DFT results

Q: What does DFT (PBEsol) give for ordered Hg$_{0.5}$Zn$_{0.5}$S$_{0.5}$Se$_{0.5}$ (R3m, No. 160) (+1.5% biaxial strain parallel to (0001))?
A: The lowest zone-center optical phonon frequency (negative if imaginary) is 32.98 cm^-1.

Q: What does r2SCAN+rVV10 give for YInRu$_{2}$O$_{7}$ (yttrium indium ruthenium oxide) (Imma, No. 74) (remark: not the ground state)?
A: The cell volume per atom is 11.5 Å3/atom.

Task: estimate the rVV10 result for C$_{18}$H$_{8}$N$_{4}$O$_{2}$ (C2/m, No. 12) (6 GPa).
Answer: directionally averaged hole effective mass (harmonic mean) 1.529 m₀

Q: What does r2SCAN meta-GGA give for Ti$_{3}$Mo intermetallic (Imma, No. 74)?
A: The total energy with respect to the Immm structure is 69.26 meV per atom.

Task: estimate the SevenNet-l3i5 (machine-learned potential) result for Rh$_{5}$PtAl$_{6}$ intermetallic (Cmmm, No. 65).
Answer: shear modulus (VRH average) 40.31 GPa, VRH-averaged elastic modulus E 113.0 GPa, ν (Hill average) 0.401, polycrystalline longitudinal sound velocity 5.289 km s⁻¹, speed of sound (shear waves, polycrystal) 2.147 km s⁻¹ and elastic-constant Debye temperature T$_{D}$ 301.8 K

Q: What does PET-OMat-S (machine-learned potential) give for Sn$_{3}$Pb$_{3}$S$_{2}$Te$_{4}$ (Pm, No. 6) (uniaxially strained by -0.5% along [100])?
A: The strain energy per atom is 0.069 meV per atom and the σ$_{uniaxial}$ (tensile > 0) is -0.143 GPa.

Task: estimate the HSE06 hybrid DFT result for PbSnO$_{3}$ (lead tin oxide) (R3c, No. 161).
Answer: calculated band gap 2.81 eV
Experiment gives PbSnO3 (Fd-3m) a band gap of 2.8 eV (powder, UV-vis diffuse reflectance).

Task: estimate the GW (G0W0 from PBEsol) result for rhombohedral S (-2.25% (11$\bar{2}$0) biaxial strain, out-of-plane dimension fixed).
Answer: strong-absorption onset (α = 10 μm⁻¹) 4.499 eV, reflectance at 589 nm 17.19 %, n(589 nm) 2.417, extinction coefficient κ (λ = 589 nm) 0.000, n(193 nm) 2.215 and extinction coefficient κ (λ = 193 nm) 1.565
In experiments on unstrained S (α, orthorhombic, Fddd), the refractive index is 2.0377 (at 589 nm, orthorhombic).

Task: estimate the DFT (PBEsol) result for YTa$_{7}$O$_{19}$ (yttrium tantalum oxide) (P$\bar{6}$c2, No. 188) (+1% biaxial strain parallel to (0001)) (remark: without LO-TO splitting).
Answer: highest Γ-point phonon frequency 972 cm^-1

Task: estimate the optB88-vdW result for NiAgAs (nickel silver arsenide) (F$\bar{4}$3m, No. 216).
Answer: bulk modulus B$_{0}$ 104 GPa

Task: estimate the r2SCAN+D3(BJ) result for C6FI2N3O6 (C2) (-2% uniaxial strain along [001]).
Answer: strain energy per atom 0.201 meV per atom and σ$_{uniaxial}$ (tensile > 0) -0.207 GPa

Task: estimate the DFT (PBEsol) result for MgMoN$_{2}$ (magnesium molybdenum nitride) (R$\bar{3}$m, No. 166) (remark: without LO-TO splitting).
Answer: highest Γ-point phonon frequency 691 cm^-1

Q: What does BLYP+D3 give for CClN (I4mm, No. 107) (4.5 GPa)?
A: The CBM effective mass is 1.10 m₀.

Q: What does PBEsol+DMFT give for Ru2B3 (P63/mmc) (+2.25% shear strain between [11-20] and [0001])?
A: The calculated band gap is 0.00 eV.

Q: What does DFT (PBEsol) give for ordered Mg$_{0.5}$Zn$_{0.5}$O (I$\bar{4}$2d, No. 122) (+1.5% biaxial strain parallel to (001))?
A: The total (electronic + ionic) dielectric constant is 7.5.

Task: estimate the r2SCAN meta-GGA result for Ta3Sn (Pm-3n).
Answer: cell parameter a 5.293 Å, mass per unit volume 14.81 g/cm³ and average nearest-neighbor distance ⟨d$_{NN}$⟩ 2.725 Å
As measured, Ta3Sn (Pm-3n) has a = 5.278 Å (beta-W type, polycrystal, X-ray diffraction).

Q: What does HLE16 give for ordered AsSbSe$_{1.5}$Te$_{1.5}$ (P2/m, No. 10)?
A: The calculated band gap is 0.52 eV.

Task: estimate the r2SCAN meta-GGA result for PbSn4Te5 (R-3m).
Answer: cell volume per atom 32.9 Å3/atom

Q: What does DFT (PBEsol) give for Pb$_{2}$SnZnSe$_{4}$ (lead tin zinc selenide) (Pm, No. 6)?
A: The strong-absorption onset (α = 10 μm⁻¹) is 1.703 eV, the reflectance at 589 nm is 41.44 %, the n(589 nm) is 4.197, the extinction coefficient κ (λ = 589 nm) is 1.289, the n(193 nm) is 1.303 and the extinction coefficient κ (λ = 193 nm) is 1.863.

Task: estimate the rev-vdW-DF2 result for ordered W$_{0.5}$Mo$_{0.5}$S$_{0.5}$Se$_{1.5}$ (P2$_{1}$/m, No. 11) (1.5 GPa) (remark: doubtful).
Answer: CBM effective mass 0.76 m₀

Task: estimate the rSCAN result for Ti3Pt3Si2Ge (P-6) (remark: doubtful: it includes the strain energy of another functional's geometry).
Answer: E$_{f}$ -0.96 eV/atom

Q: What does DFT (PBEsol) give for La$_{2}$LuScGa$_{4}$ intermetallic (P4/mmm, No. 123)?
A: The E$_{f}$ is -0.59 eV/atom.

Task: estimate the DFT-LDA result for Ca$_{2}$MoO$_{4}$ (calcium molybdenum oxide) (I4/mmm, No. 139) (fixed Sr$_{2}$MoO$_{4}$ cell).
Answer: D(E) averaged from about 0.2 eV below to about 0.2 eV above E$_{F}$ 0.335 states/eV per atom

Task: estimate the LAK result for WMo$_{4}$Si$_{3}$ (tungsten molybdenum silicide) (I4/mcm, No. 140).
Answer: D(E) averaged from about 0.4 eV below to about 0.4 eV above E$_{F}$ 0.593 states/eV per atom

Q: What does r2SCAN meta-GGA give for ordered Sr$_{0.5}$Ba$_{0.5}$HfO$_{3}$ (P4/mmm, No. 123)?
A: The CBM effective mass is 0.48 m₀.

Q: What does DFT-LDA give for SnS$_{2}$ (tin sulfide) (R$\bar{3}$m, No. 166)?
A: The cell volume per atom is 22.0 Å3/atom.

Q: What does r2SCAN meta-GGA give for Nb4VCo5 (P4/mmm) (on the lattice of Nb4VRh5)?
A: The average nearest-neighbor distance ⟨d$_{NN}$⟩ is 2.683 Å and the avg. NN distance at the Co site (12 neighbors) is 2.782 Å.

Task: estimate the rev-vdW-DF2 result for GeSn$_{2}$S$_{4}$Se$_{2}$ (C2/m, No. 12).
Answer: calculated band gap 0.45 eV

Task: estimate the DFT (PBEsol) result for NaRuFeP2 (C2) (remark: doubtful: it relaxed to a cell whose proportions differ from the given one's by over 8%).
Answer: D(E) averaged from about 0.4 eV below to about 0.4 eV above E$_{F}$ 0.529 states/eV per atom and ΔE vs. I$\bar{4}$m2 order -13.90 meV per atom

Task: estimate the HSEsol result for RhRu$_{5}$ intermetallic (Cmmm, No. 65).
Answer: calculated band gap 0.00 eV

Q: What does r2SCAN meta-GGA give for BaSrGeS4 (P21/m) (-2.4% uniaxial strain along [100], other dimensions held)?
A: The directionally averaged hole effective mass (harmonic mean) is 0.716 m₀, the strain energy per atom is 3.412 meV per atom and the σ$_{uniaxial}$ (tensile > 0) is -1.612 GPa.

Task: estimate the WC result for MoTlBr$_{6}$ (molybdenum thallium bromide) (Fm$\bar{3}$m, No. 225).
Answer: D(E) averaged from about 0.2 eV below to about 0.2 eV above E$_{F}$ 0.920 states/eV per atom, spin polarisation near the Fermi level 99.77 % and maximum atom-resolved spin moment 0.808 μB